[PBE+D3] alpha-NaOH [Cmcm], at 3 GPa: volume = 10 Å³/atom [measured: NaOH (P21/m) at ambient pressure: volume 10.98 Å³/atom (diffraction)]
[SCAN] BaAl2ZrO6 [P4/mmm]: formation energy from the elements = -3.3 eV per atom